DFT results

ordered Sc0.5In0.5N [C2/m, No. 12], +1% biaxial strain in the (001) plane; DFT-LDA; hole conductivity effective mass (directional harmonic mean) 0.561 m_0; E_strain 2.753 meV per atom; average in-plane stress (tensile positive) 3.693 GPa
CuY2KS4 [Cmcm, No. 63]; PET-OMAD-S+D3(BJ) (machine-learned potential); cell volume per atom 21.0 A^3/atom; vs expt.: volume 22.50 Å³/atom (diffraction)
SnIn2Ag2 [Cm, No. 8], +2% biaxial strain in the (100) plane; DFT (PBEsol); longest In–neighbour distance in the first coordination sphere 3.311 Å; out-of-plane strain normal to (100) -3.843 %
Bi2PbSe4, sheet, +2% uniaxial strain in its plane, at right angles to a shortest lattice vector; PET-OMAD-S (machine-learned potential); E_strain 1.598 meV per atom; σ_2D (uniaxial, tensile positive) 1.207 N/m
AlGa7P3As5 [Cm, No. 8]; DFT (PBE); hole conductivity effective mass (directional harmonic mean) 0.155 m_0
B3 BeSe, -2.4% uniaxial strain along [111]; rSCAN; E_strain 5.327 meV per atom; tension-positive uniaxial stress -4.107 GPa
YGaIn4N6 [Cm, No. 8]; GFN1-xTB (tight binding); shear modulus (VRH average) 19.60 GPa; isotropic Young's modulus in the Voigt–Reuss–Hill (VRH) scheme 53.09 GPa; ν_VRH 0.354; longitudinal sound velocity v_l (polycrystalline) 3.471 km/s; v_t (polycrystal) 1.650 km/s; Θ_D (elastic) 232.1 K
NiP2O6 [P-31m]; SevenNet-0 (machine-learned potential) (remark: not the ground state); shear modulus (VRH average) 85.11 GPa; isotropic Young's modulus in the Voigt–Reuss–Hill (VRH) scheme 219.8 GPa; C11 381.5 GPa; C12 124.6 GPa; C13 90.39 GPa; C33 250.0 GPa
ordered Zr0.75Ti0.25O2 [I-42m, No. 121]; DFT (PBE) (remark: without LO-TO splitting); highest-frequency Γ mode without LO–TO splitting 719 1/cm
Ti2ZrSr3O9 [Cmmm, No. 65]; MACE-MPA-0+D3(BJ) (machine-learned potential); enthalpy of formation -3.39 eV/atom
Hf3C2 [P63/mmc, No. 194], at 3 GPa; r2SCAN meta-GGA; cell volume per atom 14.8 A^3/atom
YGa5N6 [P3m1, No. 156]; r2SCAN0; theoretical electronic band gap 3.54 eV
Mo2WNbS5Se3, sheet, -1% biaxial strain in its plane; DFT (PBE); ⟨d_NN⟩ 2.445 Å; height difference Δz between the highest and lowest atoms 3.498 Å; min. Mo–1NN distance 2.410 Å; longest Mo–neighbour distance in the first coordination sphere 2.559 Å
Cu2SrAs2 [P-3m1, No. 164], -1.2% biaxial strain in the (0001) plane; r2SCAN meta-GGA; theoretical electronic band gap 0.00 eV; vs expt.: unstrained Cu2SrAs2 (I4/mmm): band gap 0 eV (metallic, no gap)
WTiO5 [Amm2, No. 38], +6.75% shear strain between [100] and [010]; PET-MAD-S 1.6 (machine-learned potential); E_strain 12.19 meV per atom; shear stress 4.520 GPa
WSe3 [Pm-3m, No. 221]; DFT (PBEsol); calculated density 5.992 g/cm3; ⟨d_NN⟩ 2.443 Å; unit-cell parameter a 4.885 Å; ⟨d⟩ from the Se site to its 2 NNs 2.443 Å
In2CrO4 [Fd-3m, No. 227]; DFT (PBEsol) (remark: not the ground state); calculated density 6.331 g/cm3; ⟨d_NN⟩ 2.074 Å; unit-cell parameter a 8.985 Å; ⟨d⟩ from the Cr site to its 4 NNs 2.023 Å
ordered Ge0.2Si0.8C [P3m1, No. 156], on the lattice of SnSi4C5; GFN1-xTB (tight binding); shear modulus (VRH average) 128.8 GPa; isotropic Young's modulus in the Voigt–Reuss–Hill (VRH) scheme 313.3 GPa; C11 376.8 GPa; C12 108.0 GPa; C13 69.29 GPa
CuAu-ordered Ga0.5Al0.5N [P-4m2, No. 115]; DFT (PBEsol); E − E(Pmn21) 10.67 meV per atom
cubic perovskite RbMnF3 [Pm-3m], on the lattice of KMnF3; DFT (PBEsol); max. atomic spin moment m_s 4.077 μ_B
Mn2BiSbO6 [R3, No. 146], spins alternating (0001) planes; DFT (PBE) (remark: doubtful: it includes the strain energy of another functional's geometry); energy referenced to the solution from a ferromagnetic initial guess 115.1 meV per Mn atom
ordered Ta0.5Nb0.5C [P-6m2, No. 187], at 20 GPa; r2SCAN meta-GGA; cell volume per atom 12.4 A^3/atom
w-BN, -2.25% biaxial strain in the (0001) plane; PET-OMat-S (machine-learned potential); E_strain 21.61 meV per atom; average in-plane stress (tensile positive) -26.64 GPa
GeSn2N4 [P21/m], -1.5% uniaxial strain along [001]; PET-OMat-S (machine-learned potential); E_strain 1.311 meV per atom; tension-positive uniaxial stress -1.756 GPa